Simulation summary

| Formula | Symmetry | observed | Theory | Incompressibility [GPa] |
|---|---|---|---|---|
| Ta3N | No. 15 | - | r²SCAN | 263 |
| Sc5Co2Bi | No. 123 | - | r²SCAN | 72 |
| Nb6AuIn | No. 200 | - | r²SCAN | 178 |
| Ta2Co | No. 140 | - | r²SCAN | 237 |
| MgV3Si2O8 | R-3m | - | r²SCAN | 201 |
| hexagonal ZrO | P-62m | - | r²SCAN | 211 |
| PaHfN2 | No. 123 | - | r²SCAN | 251 |
| Tl2Ga4O9 | No. 193 | - | r²SCAN+rVV10 | 195 |
| RaLaFe2O5 | No. 51 | - | r²SCAN+U | 130 |
| LuTc2SiC | Cmcm | - | r²SCAN | 192 |
| Mn7Fe2Co3Ni6 | P4/mmm | - | r²SCAN | 165 |
| BaCdPF | No. 129 | - | r²SCAN+rVV10 | 56 |
| CaCdHf2O6 | No. 148 | - | r²SCAN | 149 |
| niobium monophosphide | No. 187 | NbP (I41md): bulk modulus = 207 GPa (synchrotron XRD in a diamond anvil cell) | r²SCAN | 192 |
| Fe5Co4B2 | No. 141 | - | r²SCAN | 210 |
| spinel magnesium orthogermanate | - | bulk modulus = 179 GPa (spinel, single crystal, 298 K, adiabatic) | r²SCAN | 177 |
| Sc2Ti5B8C3 | No. 156 | - | r²SCAN | 231 |
| W7ReC8 | P-6m2 | - | r²SCAN | 411 |
| MgV3O4 | No. 115 | - | r²SCAN | 184 |
| Ca2SnN | Cmcm | - | r²SCAN | 55 |
| NiCuAl3 | No. 164 | - | r²SCAN | 132 |
| TlGa3O6 | No. 33 | - | r²SCAN+rVV10 | 158 |
| Ta3C2 | No. 164 | - | r²SCAN | 293 |
| HfTi4C5 | No. 139 | - | r²SCAN | 254 |